Q: What does DFT (PBE) give for Mn3Ir (P6_3/mmc)?
A: The lowest Γ-point phonon frequency excluding acoustic modes (imaginary reported as negative) is 33.95 1/cm.

Q: What does DFT (PBE) give for a freestanding sheet of SnIn2Te4?
A: The lowest Γ-point phonon frequency excluding acoustic modes (imaginary reported as negative) is -26.39 1/cm.

Q: What does DFT (PBE) give for RbSbF6 (R-3)?
A: The lowest Γ-point phonon frequency excluding acoustic modes (imaginary reported as negative) is 75.21 1/cm.

Task: estimate the SevenNet-0+D3(BJ) (machine-learned potential) result for Ga3AlAs4 (P3m1).
Answer: lowest Γ-point phonon frequency excluding acoustic modes (imaginary reported as negative) 47.40 1/cm

Q: What does MACE-MPA-0 (machine-learned potential) give for HfVO4 (P2_1) (remark: doubtful)?
A: The lowest Γ-point phonon frequency excluding acoustic modes (imaginary reported as negative) is -43.87 1/cm.

Task: estimate the PET-OMAD-S (machine-learned potential) result for Al2PSb (R3m) (-2.4% biaxial strain in the (11-20) plane).
Answer: lowest Γ-point phonon frequency excluding acoustic modes (imaginary reported as negative) 60.91 1/cm

Task: estimate the DFT (PBE) result for Mg2ZnO3 (P-3m1) (-3% uniaxial strain along [0001]).
Answer: lowest Γ-point phonon frequency excluding acoustic modes (imaginary reported as negative) 145.8 1/cm

Q: What does Stillinger-Weber (force field) give for a freestanding sheet of WMoS4 (+3% uniaxial strain in its plane, at right angles to a shortest lattice vector, other dimensions held)?
A: The lowest Γ-point phonon frequency excluding acoustic modes (imaginary reported as negative) is 138.9 1/cm.

Q: What does MACE-MPA-0+D3(BJ) (machine-learned potential) give for Mg2Zn4Se3Te3 (P3m1)?
A: The lowest Γ-point phonon frequency excluding acoustic modes (imaginary reported as negative) is 22.87 1/cm.

Task: estimate the DFT (PBE) result for hcp Ti (+5.4% shear strain between [0001] and [1-100]).
Answer: lowest Γ-point phonon frequency excluding acoustic modes (imaginary reported as negative) 124.9 1/cm

Task: estimate the EAM (force field) result for PdCoNi2 (F-43m).
Answer: lowest Γ-point phonon frequency excluding acoustic modes (imaginary reported as negative) 187.0 1/cm

Q: What does MACE-MPA-0 (machine-learned potential) give for Pb3SSe2 (P-3m1)?
A: The lowest Γ-point phonon frequency excluding acoustic modes (imaginary reported as negative) is 34.67 1/cm.

Task: estimate the DFT (PBEsol) result for a freestanding sheet of MoSe2.
Answer: lowest Γ-point phonon frequency excluding acoustic modes (imaginary reported as negative) 167.6 1/cm

Task: estimate the rev-vdW-DF2 result for K2PdCl4 (P4/mmm).
Answer: lowest Γ-point phonon frequency excluding acoustic modes (imaginary reported as negative) 85.47 1/cm

Task: estimate the PET-OMAD-S (machine-learned potential) result for Ge4C (C2/m).
Answer: lowest Γ-point phonon frequency excluding acoustic modes (imaginary reported as negative) 70.98 1/cm

Task: estimate the DFT (PBE) result for Sr2ZrHfO6 (P4mm).
Answer: lowest Γ-point phonon frequency excluding acoustic modes (imaginary reported as negative) 43.73 1/cm

Q: What does DFT (PBEsol) give for LiGaO2 (R-3m) (on the lattice of LiInO2)?
A: The lowest Γ-point phonon frequency excluding acoustic modes (imaginary reported as negative) is -95.66 1/cm, the mean clamped-ion dielectric constant is 4.173, the mean long-wavelength refractive index is 2.043 and the optical anisotropy Δn (ne − no) is -0.263.
Measurements on unstrained LiGaO2 (Pna21) find an electronic permittivity of 3.03 (along a, by spectroscopic ellipsometry) and a refractive index of 1.7768 (single crystal, at 500 nm, middle principal value).

Task: estimate the rev-vdW-DF2 result for 2H-Si.
Answer: lowest Γ-point phonon frequency excluding acoustic modes (imaginary reported as negative) 97.41 1/cm

Q: What does vdW-DF give for GaAlSb2 (P3m1) (+2% biaxial strain in the (11-20) plane)?
A: The lowest Γ-point phonon frequency excluding acoustic modes (imaginary reported as negative) is 44.75 1/cm.

Q: What does DFT (PBE) give for KCuH3 (I4/mcm) (+1.5% biaxial strain in the (001) plane)?
A: The lowest Γ-point phonon frequency excluding acoustic modes (imaginary reported as negative) is -235.9 1/cm.

Q: What does MACE-MPA-0 (machine-learned potential) give for LiAlHf2O6 (P4/mmm)?
A: The lowest Γ-point phonon frequency excluding acoustic modes (imaginary reported as negative) is -332.5 1/cm.

Q: What does DFT (PBE) give for LuGaAl2O6 (R3)?
A: The lowest Γ-point phonon frequency excluding acoustic modes (imaginary reported as negative) is 141.7 1/cm, the mean clamped-ion dielectric constant is 3.940, the mean long-wavelength refractive index is 1.985 and the optical anisotropy Δn (ne − no) is -0.008.

Task: estimate the DFT (PBE) result for TiWMoAl (F-43m).
Answer: lowest Γ-point phonon frequency excluding acoustic modes (imaginary reported as negative) 125.4 1/cm

Task: estimate the DFT (PBE) result for B2PN (P-4m2).
Answer: lowest Γ-point phonon frequency excluding acoustic modes (imaginary reported as negative) 413.7 1/cm

Q: What does DFT (r2SCAN) give for WZ InAs (-3% biaxial strain in the (0001) plane)?
A: The lowest Γ-point phonon frequency excluding acoustic modes (imaginary reported as negative) is 42.70 1/cm.

Task: estimate the MACE-MPA-0 (machine-learned potential) result for IrCuAl4 (P4/mmm).
Answer: lowest Γ-point phonon frequency excluding acoustic modes (imaginary reported as negative) 92.63 1/cm

Task: estimate the MACE-MPA-0 (machine-learned potential) result for CaZnHf2O6 (P4/mmm).
Answer: lowest Γ-point phonon frequency excluding acoustic modes (imaginary reported as negative) -170.7 1/cm

Q: What does PET-OMAD-S (machine-learned potential) give for CdHg4S5 (R3m)?
A: The lowest Γ-point phonon frequency excluding acoustic modes (imaginary reported as negative) is 17.84 1/cm.

Q: What does DFT (PBE) give for InAlN2 (P3m1)?
A: The lowest Γ-point phonon frequency excluding acoustic modes (imaginary reported as negative) is 143.6 1/cm.

Q: What does PET-OMat-S (machine-learned potential) give for TaNbWSi6 (P2)?
A: The lowest Γ-point phonon frequency excluding acoustic modes (imaginary reported as negative) is 131.1 1/cm.

Q: What does DFT (PBE) give for a freestanding sheet of BiInSe3 (+1.6% biaxial strain in its plane)?
A: The lowest Γ-point phonon frequency excluding acoustic modes (imaginary reported as negative) is 24.02 1/cm.

Task: estimate the PET-MAD-S 1.6+D3(BJ) (machine-learned potential) result for Sb2Te3 (R-3m) (+1% biaxial strain in the (0001) plane, other dimensions held).
Answer: lowest Γ-point phonon frequency excluding acoustic modes (imaginary reported as negative) 50.64 1/cm